DFT results

At the PBE+SOC level, orthorhombic GeSc$_2$Se$_2$Te$_2$ (#44) (-3% biaxial (001) strain at constant perpendicular cell length) shows a computed E$_g$ of 0.00 eV.

According to HSE06@PBE, orthorhombic GeSi$_5$ (#44) (at 6 gigapascals) has a computed E$_g$ of 1.01 eV.

In experiments on unstrained BiSCl (Pnma), the band gap is 1.9 eV (powder). According to DFT-LDA, demicheleite-(Cl) (BiSCl) (Pnma) (+1.5% biaxial strain in the (001) plane) has a computed E$_g$ of 1.58 eV.

At the HSE06 hybrid DFT level, rhombohedral chromium(III) telluride (#148) ([0001] axis strained by +3.6%, remaining dimensions unchanged) shows a computed E$_g$ of 0.00 eV.

According to HSE06 hybrid DFT, Ge5S2Se3 (C2/m) has a computed E$_g$ of 0.16 eV.

At the HSE06@PBE level, trigonal ordered CdS$_{0.5}$Se$_{0.5}$ (#156) shows a computed E$_g$ of 1.48 eV.

According to GGA-PBEsol, tetragonal gadolinium oxytelluride (#139) has a computed E$_g$ of 1.12 eV.

According to DFT-LDA, trigonal MoReS$_3$Te (#156) has a computed E$_g$ of 0.00 eV.

Experimentally, TlCl (CsCl structure, Pm-3m) has a band gap of 3.25 eV (4.2 K, indirect, X6+ to R6-). At the GW (G0W0 from PBE) level, cubic thallium chloride (#216) shows a computed E$_g$ of 5.19 eV.

Experimentally, MgF2 (P42/mnm) has a band gap of 12.4 eV (reflectance). At the GGA-PBE level, fluorite-type magnesium fluoride (#225) shows a computed E$_g$ of 6.18 eV.

According to GW (G0W0 from PBE), 2H delafossite copper indium oxide ((0001) biaxial strain, ε = +3.6%) has a computed E$_g$ of 1.20 eV.

At the rev-vdW-DF2 level, Ta2VN3 (R32) shows a computed E$_g$ of 0.00 eV.